Computed values

AgInAsI (R3m)
functional: HSE
calculated smallest direct gap: 1.059 eV

wurtzite AlN (11-20), t$_{film}$ = 9.4 Å
functional: SCAN
calculated smallest direct gap: 3.512 eV
expt.: bulk AlN (P63mc): band gap 6.02 eV

Be$_{3}$CdS$_{2}$Te$_{2}$ (11-20) (R3m), t$_{film}$ = 9.8 Å
functional: GGA-PBE
calculated smallest direct gap: 1.781 eV

cinnabar HgTe (P3121), (10-10) surface, 14.3 Å film
functional: GGA-PBEsol
calculated smallest direct gap: 0.280 eV
expt.: bulk HgTe (F-43m): band gap 0 eV (a semimetal, at an unstated temperature)

ordered Mg$_{0.5}$Zn$_{0.5}$O (110) (P4/mmm), t$_{film}$ = 6.4 Å
functional: HSE06@PBE
calculated smallest direct gap: 4.226 eV
expt.: Mg0.5Zn0.5O (alloy, P63mc): band gap 4.5 eV (film)

gamma-TaNO (100), t$_{film}$ = 18.6 Å
functional: PW91
calculated smallest direct gap: 2.307 eV
expt.: bulk TaNO (C2/m): smallest direct gap 2.59 eV (powder, optical)

MgInAlO$_{4}$ (R3m)
functional: PBE+D3(BJ)
calculated smallest direct gap: 2.643 eV

1T-HfSe$_{2}$ (P-3m1), two-dimensional structure, layer number N = 1
functional: HSE06@PBE
calculated smallest direct gap: 2.418 eV
expt.: bulk HfSe2 (1T, P-3m1): smallest direct gap 2.02 eV (reflectivity)

ordered AlAs$_{0.5}$Sb$_{0.5}$ (R3m)
functional: r²SCAN
calculated smallest direct gap: 0.896 eV

MgHg$_{2}$Te$_{3}$ (100) (I-4m2), t$_{film}$ = 9.2 Å
functional: HSE06@PBE
calculated smallest direct gap: 1.662 eV

ordered InTe$_{0.5}$Se$_{0.5}$ (Cm), two-dimensional structure, layer number N = 1
functional: DFT-LDA
calculated smallest direct gap: 1.472 eV

GeO2, (001) film, about 9 Å thick
functional: rev-vdW-DF2
calculated smallest direct gap: 0.473 eV

hexagonal La$_{2}$O$_{3}$ (0001) (P-3m1), t$_{film}$ = 6.0 Å
functional: HSE06@PBE
calculated smallest direct gap: 5.523 eV
expt.: La2O3 (C-form, Ia-3): optical gap 5.6 eV (film, onset of strong absorption, UV absorption edge)

delta-ZnCl$_{2}$ (010), t$_{film}$ = 11.7 Å
functional: GGA-PBEsol
calculated smallest direct gap: 3.595 eV

ZnSnO$_{3}$ (100) (C2/m), t$_{film}$ = 12.6 Å
functional: HSE06@PBE
calculated smallest direct gap: 2.239 eV
expt.: bulk ZnSnO3 (R-3): band gap 3.7 eV (powder, optical absorption)

YAl$_{4}$N$_{5}$ (100) (C2/m), t$_{film}$ = 17.4 Å
functional: HSE
calculated smallest direct gap: 1.591 eV

Ga3AlP3As (Cm), (010) surface, 5.9 Å film
functional: HSE06@PBE
calculated smallest direct gap: 1.293 eV

alpha-cristobalite SiO$_{2}$ (001), t$_{film}$ = 8.6 Å
functional: HSE06@PBE
calculated smallest direct gap: 5.696 eV
expt.: bulk SiO2 (P42/mnm): optical gap 8.75 eV (single crystal, 290 K, optical absorption threshold)

ordered In$_{0.2}$Ga$_{0.8}$As (Imm2)
functional: HSE
calculated smallest direct gap: 0.704 eV
expt.: In0.2Ga0.8As (alloy, F-43m): band gap 1.13 eV (film, 300 K, direct; epitaxial single crystal on (100) GaAs, n = 1e17-1e18 cm-3, electroreflectance)

WMoS$_{2}$Se$_{2}$ (Pm), two-dimensional structure, 2 layers thick
functional: HSE06@PBE
calculated smallest direct gap: 1.476 eV
expt.: WMoS2Se2 (alloy, P63/mmc): optical gap 1.74 eV (nanostructure, UV-Vis absorbance)

In$_{2}$CS (11-20) (R3m), t$_{film}$ = 5.8 Å
functional: r²SCAN
calculated smallest direct gap: 0.610 eV

ordered Cd$_{0.5}$Zn$_{0.5}$Te (11-20) (P3m1), t$_{film}$ = 8.8 Å
functional: PBE0@PBE
calculated smallest direct gap: 3.201 eV

As$_{2}$Se$_{3}$ (P2$_{1}$/c), two-dimensional structure, 3 layers thick
functional: r²SCAN
calculated smallest direct gap: 1.388 eV
expt.: bulk As2Se3 (phase not stated): smallest direct gap 2.2 eV (single crystal, optical absorption and photoconduction)

MgSnO$_{2}$ (P2$_{1}$/m)
functional: HSE06@PBE
calculated smallest direct gap: 3.208 eV